Simulation summary

* ordered Mg₀.₅Zn₀.₅O (space group P3m1), -1% biaxial strain in the (0001) plane: LAK calculated band gap 2.47 eV; vs observed: Mg0.5Zn0.5O (alloy, P63mc): band gap = 4.5 eV (film)
* Bi₂Sb₂SeTe₅, 2D sheet, +1.5% uniaxial strain along a shortest lattice vector: DFT (PBEsol) lattice parameter along the a axis 4.305 Å, lattice parameter b 7.327 Å, mean nearest-neighbour distance 3.004 Å, vertical height h between the lowest and highest atoms 7.417 Å, shortest Se–neighbor distance in the first coordination shell 3.040 Å, largest Se–ligand distance in the first coordination shell 3.095 Å